Computed values

η-Mn3N2 (I4/mmm); hybrid DFT (HSE06) (remark: not the ground state); calculated band gap: 0.00 eV
AgCu2AuSn2 (#63); hybrid DFT (HSE06); calculated band gap: 0.00 eV
Sc2AuAl3 (P63/mmc), (10-10) surface, 13.9 Å film; BEEF-vdW; calculated band gap: 0.00 eV
ScPt3Al2(10-10) (#194), 3.7 Å thick layer; HSE12s; calculated band gap: 0.00 eV
Ga2Al3O8 (#12); HISS; calculated band gap: 0.00 eV
HfMoO4 (I41/amd), (110) surface, 5.3 Å film; DFT (r2SCAN) (remark: doubtful: two programs disagree under PBEsol); calculated band gap: 1.34 eV
Ge2ZrF8 (#12), ultrathin sheet, 3 layers thick; HISS; calculated band gap: 6.43 eV
NbRhNi2 (#123); mBEEF; calculated band gap: 0.00 eV
scheelite thulium orthovanadate; optB86b-vdW+U+SOC; calculated band gap: 2.64 eV; vs observed: TmVO4 (I41/amd): band gap = 3.7 eV (optical measurement)
CuCdAlS3 (Cm); HISS; calculated band gap: 2.49 eV
CaLa2Pd(100) (#62), 11.1 Å thick layer; DFT (r2SCAN); calculated band gap: 0.00 eV
YScSn (#129); hybrid DFT (HSE06); calculated band gap: 0.00 eV